DFT results

Task: estimate the r²SCAN+D3(BJ) result for C12H8AgN5O3 (C2) (remark: doubtful).
Answer: average electron effective mass 2.52 m₀

Task: estimate the GLLB-SC result for Cs2KYBr6 (Fm-3m) (+3.6% biaxial strain in the (001) plane, other dimensions held).
Answer: computed Eg 7.68 eV

Task: estimate the vdW-DF-cx result for KOsF6 (R-3) (remark: doubtful: it includes the strain energy of another functional's geometry).
Answer: formation enthalpy -2.32 eV/atom

Task: estimate the GGA-PBEsol result for CaTi2O4 (Cmcm) (ε_biax = +0.5% in the (001) plane).
Answer: V/N 10.6 Å^3/atom
In experiments on unstrained CaTi2O4 (Cmcm), the volume is 10.87 Å³/atom (diffraction).

Q: What does GGA-PBEsol give for In3AlN2Sb2 (Cm)?
A: The density of states within about 0.2 eV of the Fermi energy is 0.349 states/eV per atom.

Q: What does r²SCAN give for CdTiTeO6 (P-31c)?
A: The formation enthalpy is -1.97 eV/atom.

Task: estimate the r²SCAN+D3(BJ) result for C24H20O4 (P21/c) (at a pressure of 2 GPa).
Answer: unit-cell parameter a 11.53 Å, length of lattice vector b 4.687 Å, unit-cell edge length c 17.61 Å, density ρ 1.591 g/cc, mean NN distance 1.157 Å and shortest O–neighbor distance in the first coordination shell 1.235 Å
In experiments on C24H20O4 (P21/c), a = 9.172, b = 6.048, c = 9.545 Å (290 K, synchrotron powder XRD, on the paper's own axes).

Q: What does r²SCAN give for C6H5NS3 (P21/m) (at a pressure of 1 GPa)?
A: The average electron effective mass is 1.59 m₀.

Q: What does GGA-PBEsol give for CoOF (P41212) (in the TiOF lattice)?
A: The magnetic moment per atom is 0.67 Bohr magnetons per atom.

Q: What does r²SCAN+SOC give for ZrPt2In (Pm-3m)?
A: The density of states within about 0.4 eV of the Fermi energy is 0.414 states/eV per atom.

Q: What does SevenNet-0 (machine-learned potential) give for KMgAsO4 (I-4) (remark: without LO-TO splitting)?
A: The highest optical phonon frequency at Γ is 832 1/cm.

Task: estimate the LDA result for F (I-43m).
Answer: average electron effective mass 1.29 m₀

Task: estimate the r²SCAN result for MoPd12 (Im-3).
Answer: V/N 15.5 Å^3/atom

Task: estimate the r²SCAN+D3(BJ) result for Nb5Te2 (I4/mmm) (ε_biax = -2% in the (001) plane).
Answer: computed Eg 0.00 eV

Q: What does GGA-PBEsol give for ReCo2Si (Fm-3m)?
A: The density ρ is 11.80 g/cc, the mean NN distance is 2.476 Å, the unit-cell parameter a is 5.718 Å and the average of the 8 shortest interatomic distances from the Re site is 2.476 Å.

Q: What does HSE give for Mo2NiCuAl4 (Amm2)?
A: The computed Eg is 0.00 eV.

Task: estimate the rVV10 result for C4H6N4O3Te2 (P-1).
Answer: hole effective mass (harmonic mean over directions) 2.921 m₀

Task: estimate the r²SCAN result for MgGeS3 (C2/c).
Answer: formation enthalpy -0.87 eV/atom

Task: estimate the PBEsol+SOC result for TiVCr2N4 (Pmmm) (at 6 GPa) (remark: doubtful).
Answer: density of states within about 0.2 eV of the Fermi energy 0.492 states/eV per atom, highest spin magnetic moment among all atomic sites 2.335 μ_B and largest magnitude of the atomic orbital moment μL 0.023 μ_B

Task: estimate the r²SCAN result for AuNa2AsS4 (Pmn21).
Answer: V/N 23.3 Å^3/atom

Task: estimate the PET-OMat-S (machine-learned potential) result for CoCu6Al7 (P2/m) (ε_biax = -1.5% in the (001) plane).
Answer: V/N 12.9 Å^3/atom

Task: estimate the PET-OMAD-S (machine-learned potential) result for Pb2Zn3HgTe6 (C2/m) (remark: without LO-TO splitting).
Answer: highest optical phonon frequency at Γ 130 1/cm

Task: estimate the HSE result for C4H7I2NTe2 (Cc) ([001] axis strained uniaxially by +2.4%).
Answer: maximum distance from I to its first-shell neighbors 3.641 Å and mean lateral strain ε_lat -0.168 %

Task: estimate the LAK result for K2In (P6/mmm).
Answer: V/N 41.7 Å^3/atom

Task: estimate the r²SCAN result for BaZrN2 (R-3m).
Answer: bulk modulus 148 GPa

Task: estimate the HSE result for ordered ScAs0.5Sb0.5 (R-3m).
Answer: density of states within about 0.4 eV of the Fermi energy 0.124 states/eV per atom

Q: What does LDA give for TiMo2 (P63/mmc)?
A: The density of states within about 0.4 eV of the Fermi energy is 0.779 states/eV per atom.

Q: What does GFN1-xTB (tight binding) give for Nb2Se (P4/nmm) (+1% biaxial strain in the (001) plane) (remark: doubtful: it relaxed to a cell whose proportions differ from the given one's by over 8%)?
A: The V/N is 17.6 Å^3/atom.
Experimentally, unstrained Nb2Se (C2/m) has a volume of 18.51 Å³/atom (diffraction).

Q: What does r²SCAN give for ZrRuSi (P-62m) (+1.5% uniaxial strain along [11-20])?
A: The mean lateral strain ε_lat is -0.427 %.

Task: estimate the r²SCAN+D3(BJ) result for HfTi2S6 (C2/m) (remark: doubtful).
Answer: average electron effective mass 0.71 m₀

Task: estimate the HSE result for Y2RePt3Si4 (P-4m2).
Answer: V/N 17.0 Å^3/atom

Task: estimate the r²SCAN result for Cs5AgO2Te (P4/mmm).
Answer: formation enthalpy -1.14 eV/atom